DFT results

| compound | symmetry | method | remark | formation energy [eV atom⁻¹] | experiment |
|---|---|---|---|---|---|
| MgGe2SiO5 | P3m1 | optB88-vdW | doubtful: it includes the strain energy of another functional's geometry | -1.7 | - |
| Mn5SnGe2 | Pbam | PBE | - | 0.1 | - |
| FeMg3Na3Ge4 | P6_3mc | PBE | - | -0.1 | - |
| PbMo6S8 Chevrel phase | - | PET-OMat-S (machine-learned potential) | - | -0.7 | - |
| HfSiO4 | P2 | MACE-MPA-0 (machine-learned potential) | - | -3.2 | HfSiO4 (hafnon (zircon structure), I41/amd): formation enthalpy = -2050.6 kJ/mol (298 K, drop solution calorimetry) |
| SnInAu3Ni3 | Pmm2 | PET-OMat-S (machine-learned potential) | - | 0.1 | - |
| AuCu3-type YIn3 | Pm-3m | PET-OMAD-S (machine-learned potential) | - | -0.5 | - |
| Heusler Pd2LiGe | - | r2SCAN | doubtful: it includes the strain energy of another functional's geometry | -0.6 | - |
| tetragonal scheelite bismuth vanadium tetraoxide | - | PBE+U | - | -2.1 | - |
| Rh2Mn3Ca8 | P4mm | PBE | - | 0.3 | - |
| RuMo2Pd | P4/mmm | PBEsol | - | 0.2 | - |
| Sn5Pb3 | C222 | r2SCAN | - | 0.1 | - |
| ordered AlSb0.25As0.75 | P-43m | PBE | - | -0.4 | - |
| InAgO | Cmme | LDA | doubtful: it includes the strain energy of another functional's geometry | -0.4 | - |
| InPd | Pm-3m | r2SCAN | - | -0.6 | formation enthalpy = -122.8 kJ/mol (powder, 320 K, liquid-tin solution calorimetry) |
| Mg5S3SeTe | Imm2 | PET-OMat-S+D3(BJ) (machine-learned potential) | - | -1.3 | - |
| ScYN2 | P4/mmm | PET-OMat-S (machine-learned potential) | - | -1.8 | - |
| SnAl2MgO6 | R32 | MACE-MPA-0+D3(BJ) (machine-learned potential) | - | -2.6 | - |
| quartz (silicon(IV) oxide) | P3_221 | PBE+D3 | - | -2.8 | formation enthalpy = -910.9 kJ/mol (298 K, Kubaschewski thermochemical tables) |
| ordered Sn1.5Ge0.5C | Imm2 | r²SCAN+rVV10 | doubtful: it includes the strain energy of another functional's geometry | 0.6 | - |
| Al2Nb2CN3 | Cmmm | PBEsol | - | -0.9 | - |
| SnCu5Eu | P6_3/mmc | PBE+U | - | -0.2 | - |
| PdPtIr2Si4 | Pm | LDA | doubtful: it includes the strain energy of another functional's geometry | -0.8 | - |
| Cu3PAs | Pmm2 | PBEsol | - | 0.1 | - |
| ordered Hf0.5Zr0.5O2 | I4_1/a | PW91 | doubtful: it includes the strain energy of another functional's geometry | -3.6 | - |
| calcium titanium trioxide | Imma | r2SCAN | - | -3.5 | CaTiO3 (α): formation enthalpy = -1658.5 kJ/mol, or -3.4379 eV/atom (298 K) |
| Pb3Ge5 | Cm | PET-MAD-S 1.6 (machine-learned potential) | - | 0.2 | - |
| SnZnO2 | P4mm | LDA | doubtful: it includes the strain energy of another functional's geometry | -1.3 | - |
| TiFeLaSrO6 | F-43m | r2SCAN | - | -3.1 | - |
| Ir8HfSc3 | R3m | r2SCAN | - | -0.8 | - |
| ReTaS2Te2 | P3m1 | r²SCAN+rVV10 | doubtful: it includes the strain energy of another functional's geometry | -0.4 | - |
| Mg2CdZnO4 | P4/mmm | RPBE | doubtful: it includes the strain energy of another functional's geometry | -1.7 | - |